| Formula | Space group | Case | experiment | Method | Remark | Result |
|---|---|---|---|---|---|---|
| rock-salt HgS | Fm-3m | - | HgS (F-43m): volume = 25.05 Å³/atom (diffraction) | LDA | - | volume 19.8 Å^3/atom |
| Ti2Co3Cu | R-3m | - | - | PBEsol | - | min. optical phonon freq. at Γ (imag. as negative) -84.24 cm⁻¹ |
| tetragonal scheelite BiVO4 | - | - | BiVO4 (monoclinic fergusonite-type (scheelite-derived), C2/c): highest zone-centre phonon = 830 cm⁻¹ (single crystal, 300 K, Raman spectroscopy) | HSEsol | without LO-TO splitting | maximum zone-center phonon frequency (no LO-TO splitting) 869 cm⁻¹ |
| stannite Cu2ZnGeSe4 | I-42m | -2.4% axial strain in the [100] direction | - | PET-MAD-S 1.6 (machine-learned potential) | - | min. optical phonon freq. at Γ (imag. as negative) 61.98 cm⁻¹ |
| wurtz-stannite AgCd2GaSe4 | Pmn21 | - | - | r2SCAN | without LO-TO splitting | maximum zone-center phonon frequency (no LO-TO splitting) 244 cm⁻¹ |
| BiAsSe2Te | P21/m | at 3 GPa | - | HSE06+D3(BJ) | - | computed minimum direct band gap 0.435 eV |
| monoclinic CaGe4O9 | C2 | -0.5% biaxial strain parallel to (010) | - | rigid-ion Morse (force field) | - | E(ε) − E(0) 0.443 meV atom⁻¹; average in-plane stress (tensile positive) -1.095 GPa |
| WVSe2Te2 | P3m1 | - | - | r2SCAN+rVV10 | - | ρ 7.749 g/cm^3; mean nearest-neighbour distance 2.581 Å; unit-cell edge length a 3.443 Å; c-axis lattice parameter 13.52 Å; mean W-site bond distance (CN = 6) 2.633 Å |